Simulation summary

B2 NbRu [Pm-3m, no. 221]
functional: PBEsol
V/N: 15.4 Å3/atom
observed: volume = 16.14 Å³/atom (diffraction)

TlSe-type GaInSe2 [I4/mcm, no. 140], +0.75% isotropic strain within the (110) plane
functional: LDA
V/N: 24.0 Å3/atom

cubic K3Sb [Fm-3m], at 1 GPa
functional: LDA
V/N: 32.6 Å3/atom
observed: K3Sb (Fm-3m) at ambient pressure: volume = 38.29 Å³/atom (diffraction)

nickel (Ni)
functional: AM05
V/N: 10.4 Å3/atom
observed: volume = 10.94 Å³/atom (diffraction)

Fe2CoNi [Pmmm], -1% biaxial strain in the (001) plane
functional: PET-OMat-S (machine-learned potential)
V/N: 10.2 Å3/atom

cubic strontium hafnium oxide [Pm-3m, no. 221]
functional: WC
V/N: 13.8 Å3/atom

RuV3O8 [Cmmm]
functional: PBEsol
V/N: 9.7 Å3/atom

hexagonal AsCr2P [P-6m2, no. 187], 3 GPa
functional: PBE
V/N: 14.5 Å3/atom

rhombohedral AsGaInN [R3m, no. 160], 8 GPa
functional: PBE
V/N: 18.1 Å3/atom

orthorhombic O5SbTa [Pmma, no. 51], 8 GPa
functional: PBEsol
V/N: 13.2 Å3/atom

YScAl2O6 [P21/c]
functional: PBEsol
V/N: 11.3 Å3/atom

tetragonal zirconium oxide, -3% isotropic strain within the (001) plane
functional: PET-MAD-S 1.6 (machine-learned potential)
V/N: 10.8 Å3/atom
observed: unstrained ZrO2 (P42/nmc): volume = 11.13 Å³/atom (diffraction)

tetragonal PbSe5Zn4 [I4/mmm, no. 139], 4.5 GPa
functional: vdW-DF2
V/N: 22.5 Å3/atom

tetragonal GeSiTa [I4mm, no. 107]
functional: PET-OMAD-S (machine-learned potential)
V/N: 15.2 Å3/atom

trigonal lanthanum yttriate (LaYO3) [P3m1, no. 156], -3.6% isotropic strain within the (0001) plane
functional: PET-OMat-S (machine-learned potential)
V/N: 14.7 Å3/atom

rhombohedral InSb3Se2Te4 [R3m, no. 160]
functional: SevenNet-0+D3(BJ) (machine-learned potential)
V/N: 29.2 Å3/atom

cubic GaIn3N4 [P-43m, no. 215], +3.6% isotropic strain within the (110) plane
functional: PBEsol
V/N: 15.1 Å3/atom

rhombohedral distrontium nitride (Sr2N) [R-3m, no. 166]
functional: PET-OMAD-S (machine-learned potential)
V/N: 30.5 Å3/atom

trigonal CGe3 [P3m1, no. 156], 8 GPa
functional: MACE-MPA-0 (machine-learned potential)
V/N: 15.8 Å3/atom

hexagonal Cl2MoP2Ta [P-6m2, no. 187]
functional: LDA
V/N: 16.8 Å3/atom

orthorhombic CoFe2Ni2Pd3 [Pmmm, no. 47], +1.5% isotropic strain within the (100) plane
functional: EAM (force field)
V/N: 12.9 Å3/atom

monoclinic SSe3Zr2 [Cm, no. 8], -0.5% isotropic strain within the (100) plane
functional: LDA
V/N: 22.7 Å3/atom

cubic BaCrO3
functional: PET-OMat-S (machine-learned potential)
remark: not the ground state
V/N: 12.6 Å3/atom

rhombohedral Hf7O16Sr2 [R-3, no. 148], -1.5% isotropic strain within the (0001) plane
functional: PBE
V/N: 12.4 Å3/atom

tetragonal Ge4PbSi2Sn [I-4, no. 82]
functional: LDA
V/N: 23.9 Å3/atom

La2Pt3Pd3 [P-4m2], -1% biaxial strain in the (100) plane
functional: PET-OMAD-S (machine-learned potential)
V/N: 18.0 Å3/atom

orthorhombic La3O7Ta [Cmmm, no. 65], +1% isotropic strain within the (001) plane
functional: PBE
V/N: 15.8 Å3/atom

fluorite-type cobalt disilicide
functional: GFN1-xTB (tight binding)
V/N: 13.7 Å3/atom
observed: volume = 12.87 Å³/atom (diffraction)

tetragonal Pd4Se [P-421c, no. 114], +0.5% isotropic strain within the (001) plane
functional: PBEsol
V/N: 15.4 Å3/atom

B1 lead monotelluride, uniaxially strained by +2.4% along [001]
functional: CHGNet 0.3.0 (machine-learned potential)
V/N: 35.6 Å3/atom
observed: unstrained PbTe (Fm-3m): volume = 33.90 Å³/atom (diffraction)

cubic Laves phase Co2Sc
functional: SevenNet-0 (machine-learned potential)
V/N: 13.5 Å3/atom
observed: volume = 13.63 Å³/atom (diffraction)

rock-salt germanium(II) selenide
functional: r²SCAN+rVV10
V/N: 21.9 Å3/atom
observed: GeSe (Pnma): volume = 22.91 Å³/atom (diffraction)